DFT results

We ran a learned potential, on a structure that the potential relaxed and DFT didn't on BaGa2Ge2 (I4/mmm) and found that its MLIP-relaxed volume (no DFT relaxation) is 23.16 Å^3/atom, its ΔE_f with both energy and relaxation from an ML potential instead of DFT is -0.383 eV/atom and its MLP-predicted formation energy with respect to competing phases for a structure relaxed by the MLP only, without DFT is 76 meV per atom.
When hexagonal GST-124 is calculated with HSE, the calculated band gap is 0.72 eV.
When Cu2VTe2 (R-3m) (gap: own, wavelength: 193, period: 100, width: 30, height: 150) is calculated with Meep, on r²SCAN+rVV10, the wire-grid polarizer extinction ratio at 193 nm is 25.2 dB and the WGP transmission T (λ = 193 nm) is 32 %.
We ran r²SCAN+rVV10 on the (210) surface of Cu3GeS4 (P-43m) and found that its surface energy per unit area is 0.50 J m-2.
When BaNb3VO6 (Pmmm) is calculated with r²SCAN, the ΔH_f is -2.65 eV/atom.
We ran r²SCAN on Mg3Al2B8O (R-3m) and found that its calculated band gap is 0.00 eV.
We ran r²SCAN on LaScSiO (P4/nmm) and found that its ΔH_f is -1.84 eV/atom.
When IrPdIn2 (Fm-3m) is calculated with r²SCAN, the G-modulus is 24 GPa and the Young's modulus is 68 GPa.
When SrPd3O4 (Pm-3n) is calculated with HSE, the calculated minimum direct band gap is 0.32 eV, the crystal density is 7.94 g/cm3 and the energy relative to competing phases is -47 meV per atom. In experiments on it, the band gap is 0.22 eV (cubic NaPt3O4-type, ceramic, transport measurements).
When GaAlTeSe (P63mc) is calculated with r²SCAN+rVV10, the K_0 is 28 GPa.
When Li2Ni3O5 (C2/m) is calculated with r²SCAN+U (remark: the magnetic order is undecided), the maximum on-site magnetic moment is 1.48 Bohr magnetons, the μ_0M_s is 0.55 T, the abs((N_↑ − N_↓)/(N_↑ + N_↓)) at E_F is 100 % and the magnetic energy difference ΔE = E_other − E_FM (lowest-energy other order) is 1 meV per magnetic atom.
When Zn2AuInSn2Te8 (P-4) (temperature: 300) is calculated with Boltzmann equation in r²SCAN+rVV10, the r2SCAN BTE lattice thermal conductivity at 300 K, averaged over x, y and z is 0.94 W/(m·K), the lattice contribution to the thermal conductivity along the least conducting axis at 300 K, calculated by solving the BTE with the r²SCAN functional is 0.78 W/(m·K), the ratio of κ_L in the most conductive direction to that in the least conductive at 300 K (Boltzmann transport, r²SCAN) is 1.30, the mean phonon Γ/ω at 300 K (r2SCAN BTE) is 2.15 % and the Wigner coherence term as a fraction of the total lattice thermal conductivity at 300 K (r2SCAN, Boltzmann transport) is 8.79 %.
When GaSn7 (P-43m) is calculated with r²SCAN, the net magnetic moment μ is 0.00 μB per atom.
We ran rev-vdW-DF2 on LiWN2 (P63/mmc) and found that its ΔH_f is -0.72 eV/atom.
We ran r²SCAN+rVV10 on the (11-20) surface of NaSiN (R3m) and found that its surface energy per unit area is 1.07 J m-2.
We ran Boltzmann equation in r²SCAN+rVV10, with Cl's mass set to 126.9 on tetragonal bismuth(III) oxychloride (temperature: 300, mass of: Cl, mass: 126.9) and found that its average lattice thermal conductivity at 300 K (BTE, r2SCAN) with the atomic mass of one element changed is 3.89 W/(m·K), its lattice thermal conductivity along the most conductive direction at 300 K (BTE, r2SCAN, atomic mass of one element changed) is 5.25 W/(m·K), its lowest directional κ_L at 300 K (r2SCAN, phonon BTE, mass of one element altered) is 1.16 W/(m·K), its κ_lat anisotropy ratio (max/min) at 300 K from the r2SCAN phonon BTE with mass substitution on a single element is 4.52, its κ_lat (avg., isotopically pure, 300 K, r2SCAN-BTE, mass of one element modified) is 3.93 W/(m·K) and its average frequency-normalised phonon broadening at 300 K from Boltzmann transport in r2SCAN with a modified mass for one element is 3.00 %.
We ran r²SCAN+rVV10 on CsGe7P15 (R3m) and found that its K_0 is 48 GPa.
We ran self-consistent phonons (a learned potential corrected by r²SCAN, on DFT's structure as the potential relaxed it when warm) on Ca2AgN (Cmcm) (temperature: 300) and found that its static frequency of the softest supercell mode at 300 K from SCPH with an r2SCAN-corrected MLIP is 18 cm-1, its static-limit frequency of the lowest-lying mode that doubles the unit cell, from SCPH at 300 K with a machine-learned potential corrected to the r2SCAN level is 18 cm-1, its static frequency of the lowest Γ-point optical phonon at 300 K from SCPH with an r2SCAN-corrected potential is 52 cm-1, its anharmonicity score σ^A with quantum zero-point fluctuations at 300 K from SCPH using an r2SCAN-corrected machine-learned potential is 0.26, its V(300 K) from SCPH with an ML potential corrected to r²SCAN is 20.49 Å^3/atom and its vibrational free energy F_vib at T = 300 K (SCPH, r²SCAN-corrected ML potential) is -14.2 meV per atom.
We ran Boltzmann equation in the hybrid HSE06 on Al4CON2 (I-42m) (temperature: 300) and found that its mean phonon thermal conductivity at 300 K from Boltzmann transport with the HSE06 hybrid functional is 87.09 W/(m·K), its lattice contribution to the thermal conductivity at 300 K, minimized over direction (Boltzmann equation, HSE06 hybrid functional) is 87.05 W/(m·K), its anisotropy factor κ_lat(max)/κ_lat(min) at T = 300 K from the BTE with the HSE06 hybrid functional is 1.00 and its average fractional linewidth Γ/ω at T = 300 K from the HSE06 phonon BTE is 0.33 %.
When Ga2Se5 (Pnn2) is calculated with HSE, the net magnetic moment μ is 0.00 μB per atom.
We ran r²SCAN on zinc-blende ruthenium monocarbide and found that its pressure coefficient of the highest zone-center phonon frequency is 3.78 cm⁻¹ per GPa, its Grüneisen constant of the highest-wavenumber vibration at the Brillouin zone centre is 1.79, its pressure slope dν/dP of the highest-wavenumber Raman band is 3.78 cm⁻¹ per GPa, its smallest zone-centre mode Grüneisen parameter γ_i (ω > 50 cm⁻¹) is 1.79 and its hydrostatic bulk modulus is 275 GPa.
We ran r²SCAN on pyrochlore nickel(III) fluoride and found that its volume is 14.8 Å^3/atom.
When MoSiO4 (Cc) is calculated with r²SCAN+U, the net magnetic moment μ is 0.00 μB per atom.
When CsGaSb4 (Pnma) (wavelength: 670, thickness: 2000, diameter: 20, bias: 3, gap: HSE06, bands: semilocal) is calculated with a photodiode's simulation (drift-diffusion, with HSE06's gap and AMSET on r²SCAN's bands), the photodetector bandwidth is 9.79 GHz, the QE at 670 nm is 100 %, the bandwidth-efficiency product is 9.79 GHz and the photodiode saturation current density is 690.6 A/cm².